Relaxed structures from a DFT study of interstitial Au in Nb2O5 (C2/c)

They can include metastable forms and reference structures, such as a clean host or a free molecule. Learned potentials proposed many of the starting structures, and made any amorphous part.

A periodic cell (AuNb20O50, charge +3), relaxed in r2SCAN with forces of up to 0.26 eV/Å left:
71
Lattice="6.3972 -7.3394 0.0298 -7.8231 -2.4465 5.3619 -4.9713 -7.3394 -5.4214" pbc="T T T"
Nb -0.73 -13.605 -4.185
O -5.368 -6.942 -4.061
Nb -3.589 -6.157 -4.065
Nb -3.58 -11.132 -4.038
O -1.791 -15.02 -3.372
O -1.714 -10.179 -3.396
O -4.211 -9.548 -2.871
O 2.121 -11.993 -2.801
O -0.636 -12.536 -2.523
O -7.082 -10.086 -2.516
O -0.746 -7.641 -2.477
O -3.199 -11.901 -2.032
O 3.187 -9.399 -1.996
O -3.258 -6.982 -1.965
O -6.086 -7.864 -1.551
Nb -1.452 -10.763 -1.485
Nb -4.27 -13.428 -1.378
Nb -8.021 -8.688 -1.429
Nb -4.242 -8.551 -1.362
O 0.322 -5.322 -1.429
O -6.039 -12.653 -1.286
Nb 2.198 -10.923 -1.328
O 0.362 -10.253 -1.311
Nb -1.461 -6.101 -1.299
Nb 2.075 -6.049 -1.341
Au -6.737 -6.138 -0.829
O -8.862 -11.86 -0.698
O -2.437 -9.385 -0.663
O 3.936 -6.974 -0.664
O -2.404 -4.49 -0.692
O -2.666 -14.461 -0.638
O -5.094 -14.935 -0.164
O -4.977 -10.052 -0.214
O 1.38 -7.61 -0.218
O 1.388 -2.75 -0.137
O -4.756 -5.051 -0.031
O -1.376 -11.999 0.053
O -7.791 -9.487 0.188
O -1.392 -2.139 0.206
O -7.855 -14.382 0.259
O -1.443 -7.036 0.255
O -3.918 -12.567 0.712
O -10.352 -10.133 0.66
O -3.964 -7.705 0.704
O 2.418 -5.289 0.697
O -3.912 -2.74 0.697
O -6.752 -6.816 1.09
Nb -8.534 -11.002 1.311
Nb -5.005 -10.996 1.347
O -0.394 -9.347 1.346
Nb 1.362 -8.589 1.32
Nb -2.134 -3.673 1.327
O -6.766 -11.77 1.354
Nb -2.154 -8.577 1.434
Nb -8.7 -6.164 1.379
O -0.379 -4.477 1.351
Nb -4.812 -6.124 1.475
O -3.165 -10.145 2.012
O -9.604 -7.714 2.009
O -3.124 -5.233 2.086
O -5.695 -9.48 2.473
O 0.654 -7.077 2.516
O -5.767 -4.674 2.541
O -8.509 -5.181 2.88
O -2.15 -7.603 2.968
O -4.703 -2.147 3.349
O -4.666 -6.971 3.418
Nb -2.838 -10.968 4.039
O -1.08 -10.205 4.058
Nb -2.819 -6.055 4.142
Nb -5.756 -3.718 4.088

A periodic cell (AuNb20O50, charge +1), relaxed in r2SCAN with forces of up to 0.20 eV/Å left:
71
Lattice="6.3972 -7.3394 0.0298 -7.8231 -2.4465 5.3619 -4.9713 -7.3394 -5.4214" pbc="T T T"
Nb -3.593 -11.053 -4.081
O -5.332 -6.892 -4.085
Nb -3.553 -6.135 -4.085
Nb -0.699 -13.487 -4.023
O -1.773 -15.031 -3.402
O -1.765 -10.201 -3.39
O 2.098 -11.941 -2.893
O -4.268 -9.531 -2.915
O -7.108 -10.025 -2.604
O -0.758 -7.613 -2.555
O -0.722 -12.519 -2.484
O -3.258 -11.874 -2.026
O 3.128 -9.392 -1.983
O -3.256 -6.977 -2.028
Nb -7.881 -8.454 -1.494
O -6.048 -7.788 -1.524
Nb -4.299 -13.409 -1.424
O -6.067 -12.652 -1.359
Nb 2.117 -10.94 -1.371
Nb -4.269 -8.513 -1.397
Nb -1.465 -6.077 -1.352
Nb -1.457 -10.972 -1.339
O 0.321 -10.236 -1.35
Nb 2.149 -6.028 -1.252
O 0.342 -5.371 -1.336
O -2.501 -14.287 -0.744
O -8.909 -11.941 -0.714
O -2.481 -9.43 -0.708
O -2.477 -4.525 -0.72
O 3.944 -6.954 -0.642
O -4.99 -14.953 -0.236
O -5.007 -10.028 -0.17
O 1.412 -7.619 -0.175
O -4.992 -5.17 -0.244
O 1.383 -2.728 -0.193
O -7.843 -9.794 -0.08
O -7.802 -14.39 0.209
O -1.448 -11.955 0.199
O -1.458 -7.059 0.179
O -1.417 -2.14 0.175
O -3.976 -12.59 0.666
O -10.342 -10.138 0.653
O -3.971 -7.68 0.659
O 2.449 -5.254 0.72
O -3.965 -2.809 0.66
Au -6.988 -8.367 1.047
Nb -8.595 -11.148 1.325
Nb -4.974 -11.073 1.34
O -0.402 -9.346 1.317
Nb -2.172 -8.598 1.341
Nb 1.376 -8.628 1.337
Nb -8.607 -6.101 1.314
Nb -4.802 -6.024 1.337
O -0.379 -4.472 1.328
Nb -2.122 -3.649 1.293
O -6.768 -11.771 1.364
O -6.68 -6.5 1.688
O -3.191 -10.137 2.002
O -9.628 -7.669 1.977
O -3.122 -5.232 2.013
O 0.657 -7.06 2.474
O -5.593 -4.474 2.468
O -5.674 -9.514 2.559
O -2.145 -7.614 2.879
O -8.648 -5.15 2.86
O -4.638 -6.978 3.398
O -4.688 -2.039 3.36
Nb -2.861 -10.916 4.035
O -1.081 -10.224 4.032
Nb -5.682 -3.602 4.042
Nb -2.851 -6.098 4.078

A periodic cell (AuNb20O50, charge +2, atomic moments summing to 0.9 μB), relaxed in r2SCAN with forces of up to 0.20 eV/Å left:
71
Lattice="6.3972 -7.3394 0.0298 -7.8231 -2.4465 5.3619 -4.9713 -7.3394 -5.4214" pbc="T T T"
Nb -0.736 -13.572 -4.17
Nb -3.571 -11.111 -4.062
O -5.364 -6.922 -4.052
Nb -3.584 -6.15 -4.059
O -1.787 -15.018 -3.382
O -1.74 -10.155 -3.385
O -4.207 -9.553 -2.891
O 2.113 -11.985 -2.8
O -0.689 -12.445 -2.633
O -7.141 -10.118 -2.515
O -0.741 -7.625 -2.479
O -3.211 -11.897 -2.03
O 3.175 -9.398 -1.986
O -3.261 -6.978 -1.975
O -6.055 -8.013 -1.558
Nb -4.265 -13.42 -1.37
Nb -1.45 -10.84 -1.429
Nb -7.98 -8.643 -1.402
Nb -4.199 -8.576 -1.37
O 0.323 -5.327 -1.384
O -6.036 -12.642 -1.301
Nb 2.188 -10.919 -1.32
O 0.355 -10.257 -1.312
Nb -1.458 -6.093 -1.305
Nb 2.082 -6.061 -1.346
Au -6.608 -6.169 -0.907
O -8.866 -11.851 -0.695
O -2.422 -9.394 -0.668
O 3.924 -6.972 -0.68
O -2.421 -4.496 -0.693
O -2.625 -14.415 -0.639
O -5.074 -14.934 -0.168
O -4.953 -10.077 -0.21
O 1.381 -7.615 -0.21
O 1.395 -2.737 -0.155
O -4.806 -5.051 -0.031
O -1.414 -11.987 0.102
O -7.843 -14.4 0.18
O -7.813 -9.486 0.192
O -1.449 -7.041 0.244
O -1.411 -2.141 0.214
O -3.933 -12.578 0.716
O -10.355 -10.127 0.668
O -3.97 -7.708 0.699
O 2.416 -5.281 0.68
O -3.924 -2.75 0.694
O -6.772 -11.771 1.349
Nb -8.55 -11.028 1.33
Nb -4.997 -11.023 1.343
Nb 1.38 -8.585 1.335
O -6.761 -6.843 1.282
Nb -2.149 -3.699 1.34
O -0.384 -9.341 1.361
Nb -2.15 -8.587 1.425
Nb -8.653 -6.165 1.377
O -0.376 -4.462 1.355
Nb -4.882 -6.167 1.472
O -3.168 -10.142 2.014
O -9.602 -7.705 2.007
O -3.143 -5.253 2.064
O -5.7 -9.491 2.474
O 0.659 -7.066 2.522
O -5.737 -4.634 2.538
O -2.141 -7.597 2.945
O -8.531 -5.168 2.883
O -4.669 -6.969 3.405
O -4.699 -2.112 3.363
Nb -2.843 -10.963 4.056
O -1.084 -10.202 4.071
Nb -2.822 -6.031 4.1
Nb -5.735 -3.673 4.075

A periodic cell (AuNb20O50, charge +4, atomic moments summing to 0.9 μB), relaxed in r2SCAN with forces of up to 0.26 eV/Å left:
71
Lattice="6.3972 -7.3394 0.0298 -7.8231 -2.4465 5.3619 -4.9713 -7.3394 -5.4214" pbc="T T T"
Nb -0.736 -13.603 -4.14
O -5.354 -6.92 -4.075
Nb -3.568 -6.175 -4.053
Nb -3.57 -11.133 -4.026
O -1.75 -15.066 -3.385
O -1.715 -10.189 -3.387
O -4.226 -9.554 -2.86
O 2.139 -11.984 -2.833
O -0.642 -12.553 -2.47
O -7.032 -10.14 -2.503
O -0.738 -7.673 -2.443
O -3.188 -11.886 -2.014
O 3.183 -9.417 -1.985
O -3.258 -6.992 -1.976
Nb -1.462 -10.741 -1.467
Nb -7.972 -8.806 -1.459
O -6.093 -7.817 -1.497
Nb -4.246 -13.422 -1.378
Nb -4.257 -8.55 -1.353
O 0.317 -5.337 -1.4
O -6.01 -12.677 -1.293
Nb 2.187 -10.938 -1.34
O 0.357 -10.256 -1.316
Nb -1.453 -6.136 -1.293
Nb 2.069 -6.077 -1.32
O -2.44 -14.382 -0.688
O -8.856 -11.869 -0.701
Au -6.775 -6.105 -0.743
O -2.451 -4.53 -0.666
O -2.446 -9.37 -0.645
O 3.938 -6.961 -0.648
O -4.904 -14.956 -0.177
O -4.976 -10.057 -0.2
O 1.391 -7.628 -0.203
O -4.877 -5.179 -0.142
O 1.388 -2.771 -0.139
O -1.382 -11.949 0.114
O -7.798 -9.492 0.217
O -1.416 -2.136 0.219
O -7.819 -14.383 0.271
O -1.446 -7.048 0.274
O -3.902 -12.581 0.723
O -10.348 -10.163 0.687
O -3.974 -7.722 0.722
O 2.44 -5.288 0.722
O -3.95 -2.806 0.702
O -6.754 -6.785 1.156
O -6.762 -11.784 1.342
Nb -8.533 -11.009 1.325
Nb 1.37 -8.618 1.331
O -0.37 -4.502 1.345
Nb -2.097 -3.669 1.262
Nb -5.008 -11.012 1.356
O -0.392 -9.352 1.362
Nb -2.147 -8.584 1.446
Nb -8.707 -6.152 1.447
Nb -4.771 -6.148 1.529
O -3.16 -10.158 2.039
O -9.577 -7.729 2.034
O -3.134 -5.237 2.044
O -5.693 -9.494 2.49
O 0.707 -7.08 2.524
O -5.746 -4.641 2.524
O -8.5 -5.188 2.95
O -2.156 -7.604 2.977
O -4.675 -6.972 3.425
O -4.709 -2.136 3.377
Nb -2.84 -10.926 4.039
O -1.08 -10.2 4.085
Nb -5.759 -3.742 4.098
Nb -2.804 -6.066 4.163

A periodic cell (AuNb20O50, charge +5), relaxed in r2SCAN with forces of up to 0.37 eV/Å left:
71
Lattice="6.3972 -7.3394 0.0298 -7.8231 -2.4465 5.3619 -4.9713 -7.3394 -5.4214" pbc="T T T"
Nb -0.736 -13.604 -4.122
O -5.345 -6.895 -4.09
Nb -3.55 -6.171 -4.058
Nb -3.577 -11.131 -4.026
O -1.722 -15.098 -3.399
O -1.709 -10.192 -3.396
O 2.144 -11.972 -2.863
O -4.231 -9.547 -2.854
O -6.998 -10.191 -2.497
O -0.639 -12.565 -2.431
O -0.741 -7.691 -2.432
O -3.186 -11.865 -2.016
O 3.172 -9.432 -1.987
O -3.257 -6.993 -1.996
Nb -1.47 -10.708 -1.487
Nb -7.933 -8.876 -1.5
O -6.104 -7.781 -1.471
Nb -4.24 -13.402 -1.382
Nb 2.173 -10.944 -1.358
O 0.304 -5.339 -1.394
O -5.995 -12.68 -1.31
O 0.348 -10.25 -1.317
Nb -4.262 -8.539 -1.349
Nb -1.456 -6.162 -1.297
Nb 2.043 -6.097 -1.293
O -2.239 -14.3 -0.74
O -8.855 -11.868 -0.713
Au -6.815 -6.097 -0.691
O -2.459 -9.362 -0.632
O 3.935 -6.95 -0.637
O -2.522 -4.574 -0.649
O -4.767 -14.953 -0.188
O -4.991 -10.045 -0.199
O 1.384 -7.64 -0.196
O -5.041 -5.303 -0.248
O 1.39 -2.771 -0.146
O -1.38 -11.93 0.134
O -7.809 -9.479 0.219
O -1.44 -2.126 0.216
O -7.812 -14.376 0.281
O -1.443 -7.055 0.281
O -3.891 -12.573 0.724
O -10.352 -10.174 0.687
O -3.977 -7.715 0.726
O 2.443 -5.286 0.727
O -3.984 -2.847 0.697
O -6.765 -6.764 1.178
Nb -2.087 -3.657 1.206
O -6.766 -11.788 1.326
Nb -8.529 -10.995 1.313
Nb 1.366 -8.636 1.342
O -0.374 -4.509 1.311
Nb -5.022 -11 1.357
O -0.398 -9.351 1.376
Nb -2.15 -8.577 1.451
Nb -8.727 -6.126 1.494
Nb -4.75 -6.158 1.587
O -3.161 -10.165 2.048
O -9.567 -7.728 2.047
O -3.143 -5.238 2.017
O -5.695 -9.498 2.504
O 0.744 -7.076 2.531
O -5.738 -4.612 2.501
O -2.17 -7.599 2.986
O -8.488 -5.199 3.007
O -4.698 -6.971 3.419
O -4.709 -2.122 3.386
Nb -2.845 -10.892 4.023
O -1.087 -10.186 4.092
Nb -5.768 -3.746 4.097
Nb -2.796 -6.065 4.176

A periodic cell (AuNb20O50, charge +3), relaxed in r2SCAN with forces of up to 0.20 eV/Å left:
71
Lattice="6.3972 -7.3394 0.0298 -7.8231 -2.4465 5.3619 -4.9713 -7.3394 -5.4214" pbc="T T T"
Nb -0.988 -13.571 -4.071
Nb -3.554 -10.999 -4.081
Nb -3.281 -6.23 -4.056
O 1.069 -13.616 -4.039
Au 1.081 -11.56 -4.048
O -1.713 -15.167 -3.39
O -1.721 -10.189 -3.428
O -4.26 -9.468 -2.966
O 2.526 -11.85 -2.768
O -0.921 -12.587 -2.516
O -7.081 -10.126 -2.487
O -0.71 -7.688 -2.496
O -3.284 -11.843 -1.996
O -3.203 -6.99 -2.025
O 3.17 -9.365 -1.933
Nb -4.203 -13.425 -1.377
O 0.378 -10.319 -1.411
Nb -4.249 -8.524 -1.385
O -6.031 -7.827 -1.416
Nb 2.136 -6.117 -1.403
O 0.37 -5.387 -1.353
O -6.059 -12.81 -1.334
Nb -1.458 -10.994 -1.336
Nb -7.813 -8.571 -1.343
Nb -1.413 -6.078 -1.309
Nb 2.192 -10.832 -1.138
O -8.825 -11.824 -0.804
O -2.395 -14.319 -0.727
O -2.453 -9.446 -0.725
O 3.946 -6.982 -0.684
O -2.398 -4.534 -0.658
O -4.971 -5.206 -0.288
O -4.763 -15.054 -0.222
O -4.958 -10.103 -0.234
O 1.444 -7.694 -0.189
O 1.448 -2.782 -0.245
O -8.183 -14.296 0.028
O -1.418 -11.942 0.219
O -7.792 -9.561 0.205
O -1.381 -7.085 0.209
O -1.393 -2.123 0.246
O -3.934 -7.731 0.64
O -3.947 -12.629 0.679
O -10.335 -10.28 0.657
O 2.325 -5.345 0.718
O -3.937 -2.843 0.716
Nb -5 -6.189 1.238
O -6.709 -11.994 1.319
Nb -8.521 -11.073 1.331
Nb -4.864 -11.008 1.329
O -0.376 -9.411 1.332
Nb -2.133 -8.595 1.326
O -6.762 -6.93 1.267
Nb -8.506 -6.137 1.312
Nb -2.061 -3.674 1.35
Nb 1.35 -8.608 1.381
O -0.335 -4.474 1.377
O -9.427 -7.796 1.935
O -3.168 -5.27 1.932
O -3.162 -10.175 1.99
O -5.787 -9.587 2.437
O -5.687 -4.642 2.416
O 0.735 -7.071 2.495
O -2.128 -7.658 2.875
O -8.538 -5.188 2.872
O -4.68 -7.037 3.288
O -4.648 -2.104 3.379
Nb -2.901 -5.974 3.803
Nb -5.667 -3.672 3.952
Nb -2.81 -10.968 4.055
O -1.047 -10.241 4.099

A periodic cell (AuNb20O50, charge +2, atomic moments summing to 0.9 μB), relaxed in r2SCAN with forces of up to 0.24 eV/Å left:
71
Lattice="6.3972 -7.3394 0.0298 -7.8231 -2.4465 5.3619 -4.9713 -7.3394 -5.4214" pbc="T T T"
Au -5.292 -8.97 -4.146
O -5.292 -6.836 -4.058
Nb -3.434 -6.09 -4.069
Nb -0.731 -13.483 -4.025
Nb -3.468 -11.187 -4.025
O -1.722 -15.079 -3.437
O -1.671 -10.236 -3.412
O 2.115 -11.978 -2.906
O -3.992 -9.547 -2.733
O -7.148 -10.096 -2.632
O -0.706 -12.556 -2.484
O -0.712 -7.656 -2.515
O 3.139 -9.467 -2.087
O -3.197 -11.909 -2.027
O -3.222 -6.975 -2.008
Nb -4.251 -13.452 -1.409
O -6.037 -12.729 -1.391
Nb 2.152 -10.988 -1.37
O 0.373 -10.266 -1.353
Nb -7.836 -8.573 -1.384
O -6.021 -7.848 -1.417
Nb -1.378 -6.118 -1.359
Nb 2.153 -6.131 -1.412
Nb -1.411 -10.959 -1.332
O 0.379 -5.368 -1.344
Nb -4.217 -8.42 -1.187
O -2.443 -14.362 -0.736
O -8.857 -11.911 -0.748
O 3.971 -6.979 -0.713
O -2.462 -4.594 -0.726
O -2.398 -9.432 -0.648
O -4.952 -14.999 -0.258
O -4.97 -10.096 -0.251
O 1.452 -7.683 -0.241
O -4.973 -5.235 -0.222
O 1.456 -2.761 -0.117
O -1.683 -2.25 -0.054
O -7.821 -9.556 0.135
O -7.824 -14.421 0.189
O -1.388 -11.979 0.182
O -1.395 -7.063 0.216
O -3.935 -12.638 0.634
O -10.348 -10.176 0.644
O -3.932 -7.735 0.705
O 2.451 -5.342 0.69
O -4.001 -2.902 0.67
O -6.78 -11.836 1.257
Nb -8.557 -11.1 1.309
Nb -5.012 -11.119 1.25
Nb -2.058 -8.604 1.347
Nb 1.468 -8.625 1.313
O -6.763 -6.968 1.286
Nb -8.519 -6.157 1.273
Nb -5.03 -6.168 1.334
Nb -2.23 -3.856 1.298
O -0.322 -9.373 1.372
O -0.356 -4.422 1.358
O -3.163 -10.177 1.937
O -9.538 -7.726 1.963
O -3.17 -5.342 2.003
O -5.685 -9.554 2.421
O 0.728 -7.081 2.469
O -5.696 -4.666 2.492
O -8.504 -5.196 2.805
O -2.123 -7.667 2.911
O -4.652 -7.02 3.369
O -4.654 -2.122 3.359
Nb -2.887 -10.886 3.82
O -1.071 -10.299 4.026
Nb -5.648 -3.651 4.016
Nb -2.845 -6.127 4.059

A periodic cell (AuNb20O50, charge +2, atomic moments summing to 0.9 μB), relaxed in r2SCAN with forces of up to 0.21 eV/Å left:
71
Lattice="6.3972 -7.3394 0.0298 -7.8231 -2.4465 5.3619 -4.9713 -7.3394 -5.4214" pbc="T T T"
Nb -0.8 -13.696 -4.124
Nb -3.53 -11.084 -4.065
O -5.354 -6.918 -4.058
Nb -3.533 -6.236 -4.023
Au 0.772 -11.268 -3.772
O -1.78 -15.114 -3.355
O -1.765 -10.161 -3.384
O -4.275 -9.549 -2.901
O -0.683 -12.524 -2.614
O 2.312 -12.067 -2.637
O -7.118 -10.106 -2.479
O -0.708 -7.654 -2.46
O -3.22 -11.935 -2.007
O 3.141 -9.453 -1.959
O -3.21 -7.033 -1.999
Nb -4.291 -8.54 -1.385
O -6.07 -7.814 -1.378
Nb -4.272 -13.444 -1.339
O -6.081 -12.738 -1.326
Nb -1.486 -10.998 -1.304
O 0.329 -10.269 -1.258
Nb -7.848 -8.564 -1.342
Nb -1.455 -6.073 -1.304
Nb 2.103 -6.101 -1.335
O 0.331 -5.371 -1.328
Nb 2.149 -10.893 -1.128
O -2.491 -14.356 -0.684
O -8.863 -11.886 -0.722
O -2.468 -9.466 -0.688
O 3.904 -7.065 -0.663
O -2.436 -4.546 -0.606
O -4.961 -10.085 -0.226
O -5.012 -5.202 -0.185
O 1.418 -2.776 -0.183
O -4.996 -14.968 -0.125
O 1.391 -7.668 -0.143
O -8.02 -14.53 -0.045
O -1.456 -12.013 0.197
O -7.849 -9.499 0.219
O -1.414 -7.089 0.212
O -1.422 -2.19 0.241
O -3.976 -12.625 0.702
O -10.366 -10.195 0.664
O -3.963 -7.742 0.67
O 2.403 -5.333 0.722
O -3.956 -2.84 0.738
O -6.728 -11.678 1.26
Nb -8.601 -10.999 1.349
Nb -4.87 -10.989 1.339
Nb -2.157 -8.597 1.342
O -6.805 -6.958 1.3
Nb -8.576 -6.22 1.332
Nb -5.036 -6.228 1.311
O -0.403 -9.415 1.365
Nb 1.331 -8.631 1.399
O -0.348 -4.491 1.414
Nb -2.091 -3.726 1.391
O -3.157 -10.175 2.032
O -9.55 -7.772 1.988
O -3.19 -5.286 1.988
O -5.721 -9.546 2.501
O -5.72 -4.669 2.48
O 0.665 -7.119 2.561
O -2.134 -7.633 2.87
O -8.554 -5.221 2.874
O -4.711 -7.027 3.33
O -4.678 -2.128 3.4
Nb -2.912 -6.014 3.89
Nb -5.705 -3.681 4.002
Nb -2.828 -11.044 4.054
O -1.082 -10.265 4.084

A periodic cell (AuNb20O50, charge +2, atomic moments summing to 0.9 μB), relaxed in r2SCAN with forces of up to 0.23 eV/Å left:
71
Lattice="6.3972 -7.3394 0.0298 -7.8231 -2.4465 5.3619 -4.9713 -7.3394 -5.4214" pbc="T T T"
Nb -3.6 -11.019 -4.067
O -5.333 -6.915 -4.07
Nb -3.55 -6.204 -4.093
Nb -0.708 -13.523 -4.038
O -1.728 -15.044 -3.36
O -1.737 -10.17 -3.413
O 2.098 -11.961 -2.911
O -4.262 -9.507 -2.92
O -0.887 -7.567 -2.674
O -0.711 -12.527 -2.511
O -7.101 -10.071 -2.516
O -3.277 -11.898 -2.045
O 3.231 -9.504 -2.014
O -3.273 -6.956 -2.029
Au 0.855 -8.566 -1.785
Nb -4.274 -13.478 -1.354
O -6.027 -12.663 -1.379
Nb -7.803 -8.512 -1.36
Nb -4.252 -8.503 -1.376
O -6.026 -7.786 -1.354
Nb -1.449 -6.081 -1.376
O 0.359 -5.387 -1.356
Nb -1.571 -11.085 -1.344
Nb 2.199 -11.095 -1.339
O 0.296 -10.425 -1.203
Nb 2.192 -5.936 -1.238
O -8.87 -11.892 -0.767
O -2.463 -14.33 -0.689
O -2.447 -9.443 -0.714
O 3.936 -6.985 -0.669
O -2.456 -4.553 -0.697
O -4.978 -5.253 -0.263
O -5.015 -14.984 -0.223
O -4.956 -10.072 -0.233
O 1.399 -2.757 -0.224
O 1.477 -7.536 -0.002
O -7.823 -14.417 0.128
O -1.417 -7.109 0.129
O -1.475 -11.993 0.217
O -7.823 -9.511 0.155
O -1.431 -2.178 0.204
O -10.386 -10.184 0.579
O -3.952 -12.618 0.668
O -3.939 -7.727 0.666
O 2.456 -5.232 0.705
O -3.949 -2.834 0.68
Nb -8.6 -11.138 1.149
O -6.753 -11.792 1.201
Nb -4.91 -11.072 1.27
O -0.347 -9.349 1.334
Nb -2.14 -8.629 1.329
O -6.746 -6.928 1.333
Nb -8.525 -6.204 1.347
Nb -4.971 -6.179 1.303
O -0.37 -4.467 1.322
Nb -2.148 -3.713 1.38
Nb 1.447 -8.69 1.487
O -3.196 -10.147 1.987
O -9.614 -7.703 1.961
O -3.175 -5.268 1.982
O -5.701 -4.63 2.434
O 0.676 -7.104 2.54
O -5.748 -9.56 2.589
O -2.134 -7.615 2.852
O -8.52 -5.191 2.859
O -4.652 -6.966 3.348
O -4.658 -2.108 3.387
O -1.091 -10.241 4.009
Nb -2.796 -6.096 4.019
Nb -5.739 -3.664 3.978
Nb -2.873 -10.994 4.057

A periodic cell (AuNb20O50, charge +2, atomic moments summing to 0.9 μB), relaxed in r2SCAN with forces of up to 0.31 eV/Å left:
71
Lattice="6.3972 -7.3394 0.0298 -7.8231 -2.4465 5.3619 -4.9713 -7.3394 -5.4214" pbc="T T T"
Nb -3.538 -11.027 -4.063
Nb -3.544 -6.133 -4.079
Nb -0.718 -13.515 -4.013
O -5.316 -6.874 -4.049
O -1.722 -15.079 -3.401
O -1.74 -10.127 -3.388
O 2.13 -11.926 -2.906
O -4.259 -9.527 -2.83
O -7.079 -10.087 -2.561
O -0.74 -12.51 -2.49
O -0.7 -7.595 -2.511
O -3.249 -11.88 -2.01
O 3.165 -9.412 -1.959
O -3.214 -6.919 -2.042
O -6.139 -12.991 -1.737
Nb -4.2 -13.498 -1.395
O 0.34 -10.212 -1.377
Nb -7.84 -8.474 -1.402
Nb -4.22 -8.401 -1.369
O -6.046 -7.775 -1.412
Nb -1.397 -6.053 -1.353
Nb -1.444 -10.964 -1.335
Nb 2.093 -10.989 -1.347
Nb 2.09 -6.116 -1.262
O 0.354 -5.288 -1.324
Au -5.869 -11.154 -1.042
O -2.453 -14.3 -0.695
O -8.845 -11.887 -0.731
O -2.484 -9.422 -0.697
O -2.465 -4.525 -0.712
O 3.945 -6.965 -0.641
O -5.031 -5.175 -0.27
O -4.995 -14.936 -0.228
O 1.397 -7.638 -0.161
O 1.437 -2.704 -0.169
O -4.995 -9.74 0.056
O -7.831 -9.504 0.113
O -7.824 -14.398 0.194
O -1.437 -11.938 0.204
O -1.392 -7.048 0.179
O -1.424 -2.158 0.209
O -3.954 -12.569 0.691
O -10.324 -10.128 0.652
O -3.898 -7.611 0.661
O 2.448 -5.244 0.737
O -3.949 -2.84 0.65
O -6.717 -11.729 1.266
Nb -8.577 -11.028 1.325
Nb -2.131 -8.589 1.321
O -6.768 -6.898 1.313
Nb -5.003 -6.131 1.29
O -0.364 -4.426 1.322
Nb -2.16 -3.772 1.258
O -0.36 -9.356 1.352
Nb 1.426 -8.671 1.352
Nb -8.526 -6.133 1.359
Nb -4.883 -11.075 1.537
O -3.147 -10.142 2.031
O -9.564 -7.676 1.963
O -3.213 -5.244 1.963
O 0.782 -7.098 2.493
O -5.712 -4.615 2.48
O -5.743 -9.536 2.58
O -2.2 -7.716 2.899
O -8.531 -5.141 2.884
O -4.715 -7 3.345
O -4.635 -2.097 3.351
Nb -3.048 -6.212 4.032
Nb -5.665 -3.629 4.011
Nb -2.804 -10.927 4.095
O -1.035 -10.206 4.1
